Calculated properties

crystal & symmetry & system & functional & remark & volume [Å^3/atom] & experiment \\
\hline
wolframite-type TaGaO4 & - & uniaxial [100] strain of -0.5% & MACE-MPA-0 (machine-learned potential) & - & 11.0 & - \\
hexagonal EuSi2 & P6/mmm & - & SevenNet-0 (machine-learned potential) & not the ground state & 20.8 & volume = 21.24 Å³/atom (diffraction) \\
tetragonal TaFeO4 & I-4m2 & -3.6% biaxial strain parallel to (001) & r2SCAN & - & 12.1 & - \\
Ta4MoPd & P4/mmm & - & PBEsol & - & 16.8 & - \\
LiNbO3-type TaLiO3 & - & - & MS1 & - & 10.6 & volume = 10.57 Å³/atom (293 K, diffraction) \\
rhombohedral Bi3SbSe6 & R3m & - & PET-OMAD-S+D3(BJ) (machine-learned potential) & - & 26.1 & - \\
hexagonal Y2CN2O2 & P63/mmc & uniaxial [0001] strain of +2.25% & PBEsol & - & 13.8 & - \\
RbTaSI4 & C2 & - & r2SCAN+D3(BJ)+SOC & - & 37.3 & - \\
triclinic ordered Si0.5Ge0.5O2 & P1 & - & rigid-ion Morse (force field) & doubtful & 13.4 & - \\
tetragonal InAg2Pt & I-4m2 & - & LDA & doubtful: it relaxed to a cell whose proportions differ from the given one's by over 8% & 16.4 & - \\
monoclinic ordered Hf0.5Ti0.5Se2 & P2/m & - & LDA & - & 21.5 & - \\
MgZn2O3 & P63mc & - & PET-MAD-S 1.6 (machine-learned potential) & - & 11.8 & - \\
tetragonal ordered Sc0.8Al0.2N & I4/m & - & PET-OMAD-S (machine-learned potential) & - & 10.6 & - \\
triclinic GaNaGeSeS3 & P1 & - & PBEsol & - & 24.7 & - \\
monoclinic HgZn2Ge3As6 & C2 & - & HSE06 & - & 23.6 & - \\
Ca2SnSe3 & Immm & - & PBEsol & - & 25.9 & - \\
monoclinic ordered In0.5Al0.25Ga0.25P0.25As0.75 & Cm & - & HSE06 & - & 24.9 & - \\
In2Al5As4Sb3 & R3m & - & PET-MAD-S 1.6 (machine-learned potential) & - & 27.1 & - \\
CuCdGaS3 & Cm & +1.5% biaxial strain in the (001) plane & PBEsol & - & 20.5 & - \\
tetragonal Pd2YGe2 & I4/mmm & - & PET-OMat-S (machine-learned potential) & - & 18.6 & - \\
tetragonal CdAuCs2I & P4/nmm & at p = 2 GPa & r2SCAN & - & 38.5 & - \\
CaHN & Pnma & - & LDA & - & 10.8 & - \\
AlB2-type ZrB2 & - & - & N12 & - & 10.1 & volume = 10.18 Å³/atom (diffraction) \\
monoclinic BiSr2SbO6 & C2/m & - & HSE06 & - & 14.7 & - \\